DFT results

Q: What does DFT (r2SCAN) give for In2Al2As3Sb in Pm?
A: The transverse speed of sound in a polycrystal is 2.632 km/s and the elastic Debye temperature is 290.2 K.

Task: estimate the PBE+D3(BJ) result for W3TaS4Se4 in No. 156 (+1.6% (0001) biaxial strain).
Answer: density of states within about 0.4 eV of the Fermi level 0.193 states/eV per atom, energy relative to the unstrained cell 7.278 meV/atom and mean in-plane stress, positive in tension 3.890 GPa

Q: What does HSE06@PBE give for Ge3Si5 in No. 38 ([010] axis strained uniaxially by -2.4%)?
A: The calculated smallest direct gap is 0.922 eV.

Task: estimate the DFT-PBE result for In5P4As in No. 44 ([010] axis strained uniaxially by -1.5%).
Answer: longest distance from P to its first shell of neighbours 2.588 Å and mean transverse strain 0.397 %

Q: What does hybrid DFT (HSE06) give for Ba3TiO5 in No. 140 (under 16 GPa pressure)?
A: The calculated smallest direct gap is 3.891 eV.

Q: What does optB88-vdW give for V4CN3 in No. 156 (under 4.5 GPa pressure)?
A: The density of states within about 0.2 eV of the Fermi level is 0.712 states/eV per atom.

Task: estimate the PW91 result for layered perovskite Sr2TiO4 (-2% (110) biaxial strain) (remark: doubtful).
Answer: electron effective mass 0.61 m_e

Q: What does DFT-PBEsol give for NbMo5N6 in C2/m (-1.5% uniaxial strain along [001])?
A: The density of states within about 0.4 eV of the Fermi level is 0.434 states/eV per atom, the energy relative to the unstrained cell is 4.958 meV/atom and the uniaxial stress, positive in tension is -10.60 GPa.

Q: What does DFT-PBE give for TiRu2IrO8 in No. 35?
A: The density of states within about 0.4 eV of the Fermi level is 0.552 states/eV per atom.

Task: estimate the DFT-PBE result for VTiGeSi3 in No. 5.
Answer: mean distance from the V site to its 10 nearest neighbours 2.667 Å

Q: What does SevenNet-0+D3(BJ) (machine-learned potential) give for ZnAl2S2Se2 in Cmm2?
A: The shear modulus (Hill average) is 24.70 GPa, the Young's modulus (Hill average) is 63.71 GPa, the Poisson's ratio (Hill average) is 0.290, the longitudinal speed of sound in a polycrystal is 4.742 km/s, the transverse speed of sound in a polycrystal is 2.580 km/s and the elastic Debye temperature is 306.6 K.

Q: What does hybrid DFT (HSE06) give for ZnSiO3 in No. 8?
A: The calculated smallest direct gap is 2.797 eV.

Task: estimate the vdW-DF-C09 result for Mg3CuO4 in No. 12.
Answer: calculated band gap 0.0 eV

Q: What does DFT-PBE give for rock-salt ScAs in Fm-3m?
A: The bulk modulus is 86 GPa.

In the lab, unstrained MoN (P63mc) shows a band gap of 0 eV (a metal, no gap).
Task: estimate the DFT (r2SCAN) result for delta1-MoN (+2.4% (0001) biaxial strain, out-of-plane dimension fixed).
Answer: calculated band gap 0.0 eV

Q: What does DFT-PBE give for a 2D form of SnI2?
A: The lowest optical phonon at the zone centre (negative if imaginary) is 67.36 cm⁻¹.

Q: What does GLLB-SC give for a 2D form of As2Te3?
A: The hole mass (harmonic mean over directions) is 0.255 m_e.

When ZrO2 (Fm-3m) is measured, the band gap is 5.8 eV (cubic fluorite, indirect).
Task: estimate the DFT-PBEsol result for cubic ZrO2 in Fm-3m.
Answer: calculated band gap 3.3 eV

Task: estimate the PET-OMAD-S (machine-learned potential) result for HfTa3Si4 in Pmmn.
Answer: lowest optical phonon at the zone centre (negative if imaginary) -53.01 cm⁻¹

In the lab, unstrained TiO2 (tetragonal) shows a band gap of 3.05 eV.
Q: What does GFN1-xTB (tight binding) give for TiO2 in No. 152 ([1-100] axis strained uniaxially by +0.8%)?
A: The calculated band gap is 3.1 eV.

In experiments on C (Fd-3m), the shear modulus is 535.7 GPa (295 K, Voigt-Reuss-Hill average of measured elastic constants). In experiments on C (cubic, Fd-3m), the longitudinal speed of sound is 18.2 km/s. In experiments on C (diamond, Fd-3m), the Young's modulus is 1200 GPa (natural diamond), the Poisson's ratio is 0.069 (polycrystal, CVD) and the microindentation hardness is 8000 kgf/mm², or 78.45 GPa (50 g load).
Task: estimate the MACE-MPA-0 (machine-learned potential) result for BC8 C.
Answer: shear modulus (Hill average) 523.4 GPa, Young's modulus (Hill average) 1082 GPa, energy relative to the P63/mmc structure 692.4 meV/atom, Poisson's ratio (Hill average) 0.034, Vickers hardness (empirical estimate) 79.03 GPa and longitudinal speed of sound in a polycrystal 17.28 km/s

Task: estimate the DFT-PBE result for Sc4Ga3BN8 in No. 6 (under 1.5 GPa pressure).
Answer: calculated band gap 2.0 eV

In the lab, AlN (F-43m) shows a highest zone-centre phonon of 646 cm⁻¹ (film, infrared spectroscopic ellipsometry).
Task: estimate the DFT-PBEsol result for AlN in F-43m (remark: without LO-TO splitting).
Answer: highest zone-center phonon 651 cm-1

Task: estimate the GFN1-xTB (tight binding) result for In4PAs3 in No. 215 (remark: without LO-TO splitting).
Answer: highest zone-center phonon 320 cm-1

Task: estimate the revTPSS result for AgLi3H8N4 in I-4 (-3% biaxial strain in the (001) plane).
Answer: electron effective mass 0.52 m_e

Task: estimate the HSE06@PBE result for CdHgPBr in No. 25 ([010] axis strained uniaxially by +1.5%).
Answer: calculated band gap 1.6 eV

Task: estimate the DFT-PBE result for Y2Hf2O7 pyrochlore ([001] axis strained uniaxially by -1%).
Answer: volume 13 Å³/atom

Q: What does MACE-MPA-0 (machine-learned potential) give for In3PAs2 in No. 20?
A: The volume is 29 Å³/atom.

Task: estimate the GLLB-SC result for matlockite PbFCl (under 6 GPa pressure).
Answer: hole mass (harmonic mean over directions) 0.841 m_e

Task: estimate the DFT-PBEsol result for Sc2YN3 in No. 139 (+1.6% (001) biaxial strain).
Answer: lattice constant a 3.326 Å, lattice constant c 13.69 Å, density 4.843 g/cm³, mean distance to the nearest neighbour 2.213 Å, shortest distance from Y to its first shell of neighbours 2.352 Å and longest distance from Y to its first shell of neighbours 2.360 Å

Measurements on unstrained CdO (rocksalt, Fm-3m) find a highest zone-centre phonon of 262 cm⁻¹ (infrared measurements).
Task: estimate the DFT (LDA) result for zinc-blende CdO (-1.5% (001) biaxial strain) (remark: without LO-TO splitting).
Answer: highest zone-center phonon 372 cm-1

Task: estimate the DFT-PBE result for LaTiBiO6 in No. 149.
Answer: electron effective mass 0.61 m_e